Simulation summary

compound	space group	system	lab value	method	calculated electronic band gap [eV]
Sr2PbSe3	P-3m1, no. 164	-	-	HSE12s	2.38
Sn2SSe3	P-3m1	-	-	r²SCAN	1.02
gittinsite (CaZrSi2O7)	-	-	-	DD-RSH-CAM	8.81
PbTe	P42/mnm	on the lattice of HgTe	unstrained PbTe (phase not stated): band gap = 0.29 eV (300 K, thermal band gap)	HSE06	0.00
WRu	Cmmm	-	WRu (phase not stated): band gap = 0 eV (a metal, no gap)	HSE06	0.00
NaCuHgSnSe4	I-4, no. 82	(110) biaxial strain, ε = -1.2%	-	PBEsol	0.00
Mg2CdHg4S7	R3m, no. 160	(0001) biaxial strain, ε = +1%	-	AM05	0.37
AgP2	P21/c, no. 14	(100) biaxial strain, ε = +2%	-	DSH	1.34
MgLa2GeO6	R-3	-	-	ωB97X	11.38
Sr2LaNbO6	C2/m	-	-	vdW-DF-cx	3.14
HfZr3Sb2	P1, no. 1	-	-	HSE06	0.00
MgGeO3	P21/m, no. 11	-	MgGeO3 (Pbca): optical gap = 5.68 eV (polycrystal, 295 K, diffuse reflectance)	HISS	6.30
Mg4SnSiO8	I-4	-	-	ωB97X	9.71
MgZnSn	F-43m, no. 216	-	-	HSE06	0.00
GaB2NP2	P3m1, no. 156	-	-	HSEsol	1.88
YGaAl3N5	Imm2, no. 44	(100) biaxial strain, ε = +1%	-	HSE06	3.15
cubic BaZrO3	Pm-3m	+2% uniaxial strain along [001]	unstrained BaZrO3 (perovskite, Pm-3m): band gap = 5.0 eV (powder, optical spectroscopy)	HSE06	4.57
W4CuAl3	P3m1	-	-	BLYP	0.00
Hf6ZrTiPd4	I4mm	-	-	HSE06	0.00
BiGa3S2Te4	R3m, no. 160	-	-	SG4	0.00
Cs2Rb2Mg3CdP4	Fmm2, no. 42	-	-	r²SCAN	1.60
BaSrCu2	P4/mmm, no. 123	-	-	HSE06	0.00
Ti2Ru	Cmcm, no. 63	-	-	r²SCAN+rVV10	0.00
Ga2Al2Te5S	Cm, no. 8	-	-	rSCAN	0.93
CuMn2InTe4	I-42m, no. 121	-	-	PBEsol+U	1.08
InAlSb2	R3m, no. 160	(0001) biaxial strain, ε = -0.75%	-	PBEsol	0.43
Cs2SiAs2	Ibam, no. 72	-	-	HSE06	1.79
HfO2	Pca21, no. 29	-	HfO2 (phase not stated): band gap = 5.8 eV	HSE06	6.01
Au3Zn2Al	Cmmm, no. 65	pressurized to 10 GPa	-	HSE06	0.00
Hf2ZrSnSe6S2	C2, no. 5	-	-	r²SCAN+rVV10	0.00
NiV2Te4	C2/m	-	-	HSE06	0.00
CaMg5As4	P-3m1, no. 164	(10-10) biaxial strain, ε = -3%	-	HSE12	1.63